DFT (PBEsol) run on Sr2TiSnO6 (I4/m), (100) surface, 11.2 Å film finished: electron affinity = 3.60 eV
DFT (PBE) run on BiSb3Te6, neutral V_Te defect (site 1 of 6) in a sheet, 20-atom simulation cell (remark: doubtful) finished: electron affinity = 4.26 eV
r2SCAN+rVV10 run on rhombohedral indium selenide (InSe) (R3m), ultrathin sheet, number of layers: 1 finished: electron affinity = 4.23 eV [experiment: InSe (layered, R3m): electron affinity 4.45 eV (few layers)]
HSE06@PBE run on WMoSe3Te (Pmn21), sheet, 1 layer (remark: doubtful) finished: electron affinity = 3.54 eV
DFT (PBEsol) run on rhombohedral mercury gallium aluminum oxide (HgGaAlO4) (R3m), (11-20) slab, 7.8 Å thin film finished: electron affinity = 5.46 eV
DFT (PBEsol) run on rhombohedral InAlPSb(11-20) surface (R3m), 6.4 Å thin film finished: electron affinity = 4.81 eV
r2SCAN+D3(BJ) run on monoclinic zirconium tin sulfide (ZrSnS4) (P2/m), ultrathin sheet, number of layers: 1 finished: electron affinity = 6.25 eV
PBE+D3(BJ) run on trigonal tin platinum sulfide (SnPt2S6) (P-31m), ultrathin sheet, 2-layer stack finished: electron affinity = 4.68 eV
DFT (PBEsol) run on CuPt-ordered InGaP2 (R3m), (11-20) surface, 4.0 Å film finished: electron affinity = 4.31 eV
DFT (PBEsol) run on ferroelectric orthorhombic HfO2(100) surface, 7.8 Å thin film finished: electron affinity = 3.10 eV [experiment: HfO2 (phase not stated): electron affinity 2.7 eV]
DFT (PBE) run on trigonal WSSe (P-3m1), ultrathin sheet, number of layers: 1 (remark: doubtful) finished: electron affinity = 3.96 eV
DFT (PBEsol) run on BiSb3S3Te3, ultrathin sheet (remark: doubtful) finished: electron affinity = 4.65 eV
PBEsol+D3(BJ) run on In5PAsSb3 (R3m), (11-20) surface, 8.9 Å film finished: electron affinity = 3.79 eV
rVV10 run on α-SnS, ultrathin sheet, 2-layer stack finished: electron affinity = 3.49 eV [experiment: SnS (Pnma): electron affinity 3.65 eV (single crystal, 300 K, XPS and IPES)]
PBE0@PBE run on monoclinic yttrium niobium oxide (YNbO4) (P2/c), (001) slab, 10.5 Å thin film finished: electron affinity = 2.53 eV
DFT (PBEsol) run on monoclinic Sn2Ge3Se2Te3(010) surface (Cm), 6.3 Å thin film finished: electron affinity = 4.30 eV
DFT (PBE) run on CsKBr2 (R-3m), (11-20) surface, 9.9 Å film finished: electron affinity = 1.66 eV
r2SCAN+rVV10 run on hexagonal BN (P-6m2), ultrathin sheet, 3-layer stack finished: electron affinity = 1.05 eV [experiment: BN (cubic, F-43m): electron affinity -0.3 eV]
PBE+D3(BJ) run on monoclinic In4TeSe2S (Pm), ultrathin sheet, 2-layer stack (remark: doubtful) finished: electron affinity = 4.63 eV
HSE06@PBE run on wurtzite GeC(10-10) surface (P6_3mc), 8.4 Å slab, dangling bonds saturated with H finished: electron affinity = 1.37 eV
DFT (PBEsol) run on trigonal MgZn2S2Se(11-20) surface (P3m1), 3.9 Å thin film finished: electron affinity = 3.33 eV
DFT (PBEsol) run on SiO2, thin film exposing the (0001) face, approximately 9 Å thick finished: electron affinity = 4.65 eV
DFT (PBEsol) run on tetragonal Mg3H2Cl4(100) surface (I4/mmm), 3.6 Å thin film finished: electron affinity = 3.11 eV
r2SCAN meta-GGA run on wurtzite AlN (P63mc), (10-10) surface, 10.8 Å film finished: electron affinity = 2.74 eV [experiment: AlN (wurtzite, P63mc): electron affinity 1.9 eV (298 K)]
PBE+D3(BJ) run on wurtzite CdS(10-10) surface, 3.6 Å thin film finished: electron affinity = 3.83 eV [experiment: CdS (P63mc): electron affinity 4.5 eV (approximate value)]
PBE0@PBE run on lonsdaleite (C), (10-11) slab, 4.8 Å slab, dangling bonds saturated with H finished: electron affinity = 0.38 eV
DFT (PBE) run on rhombohedral gold gallium telluride (AuGaTe2) (R3m), (11-20) slab, 9.1 Å thin film finished: electron affinity = 4.33 eV
AM05 run on monoclinic ordered Zr0.5Ti0.5O2(001) surface (C2/m), 19.4 Å thin film finished: electron affinity = 4.99 eV
HSEsol run on trigonal AlB2P3(11-20) surface (P3m1), 8.5 Å thin film finished: electron affinity = 4.55 eV
HSEsol run on NaI (Fm-3m), (110) surface, 4.5 Å film finished: electron affinity = 2.11 eV [experiment: NaI (Fm-3m): electron affinity 1.5 eV]
DFT (PBEsol) run on LaTaO4 (I-4m2), (100) surface, 6.0 Å film finished: electron affinity = 3.43 eV
rev-vdW-DF2 run on trigonal platinum sulfide (PtS2) (P-3m1), ultrathin sheet, 4-layer stack finished: electron affinity = 5.03 eV